C10H11NOS (P-1): calculated and measured properties

### Volume
| source | value | notes |
|---|---|---|
| r²SCAN+rVV10 | 8.81 Å³/atom | calculated |
| experiment | 9.58 Å³/atom | 298 K, diffraction |